DFT results

Calculations on SrGa2Se2Te2 in Cccm with PBEsol yield a calculated E_gap of 0.94 eV.
Calculations on SnPb2O6 in No. 12 with HSE06 yield a calculated E_gap of 1.66 eV.
Calculations on Pd4PtAg4 in No. 139 (+2% uniaxial strain along [001]) with HSE06 yield a calculated E_gap of 0.00 eV.
Calculations on Y3LuZn2In2 in No. 107 with rVV10 yield a calculated E_gap of 0.00 eV.
Calculations on tetragonal SiS2 with HSE12 yield a calculated E_gap of 4.54 eV.
With HSE06, we obtain for chalcopyrite AgAlS2 a calculated E_gap of 3.17 eV. In the lab, it shows a band gap of 3.19 eV (the energy of the direct band-edge exciton, at 300 K, by thermoreflectance spectroscopy, on a single crystal).
Calculations on Ni4AlGe3 in No. 229 with r2SCAN+rVV10 yield a calculated E_gap of 0.00 eV.
With HSE06, we obtain for cubic Laves phase NbCr2 (+2.4% uniaxial strain along [110], other dimensions held) a calculated E_gap of 0.00 eV.
Calculations on NaSr2SbO in No. 123 with ωB97X yield a calculated E_gap of 5.13 eV.
Calculations on CoIr3Sb4Te4 in No. 146 with HSE06 yield a calculated E_gap of 1.16 eV.
With PBEsol+D3, we obtain for SrAuO2 in No. 12 a calculated E_gap of 1.42 eV.
With HSE06, we obtain for high-temperature hexagonal BaAl2O4 (+1.5% uniaxial strain along [1-100]) a calculated E_gap of 5.55 eV. When BaAl2O4 (P63) is measured, the optical gap is 6.5 eV (roughly, at 10 K, by ultraviolet excitation spectroscopy, on a powder).
Calculations on NbWMo2 in No. 123 with HSE06 yield a calculated E_gap of 0.00 eV.
With SG4, we obtain for WMoAl10 in No. 149 a calculated E_gap of 0.00 eV.
Calculations on Ag2In2SeSTe2 in C2 with r2SCAN0 yield a calculated E_gap of 2.03 eV.
With optB86b-vdW, we obtain for TeSe2 in C2/m (remark: doubtful: it relaxed to a cell whose proportions differ from the given one's by over 8%) a calculated E_gap of 0.09 eV.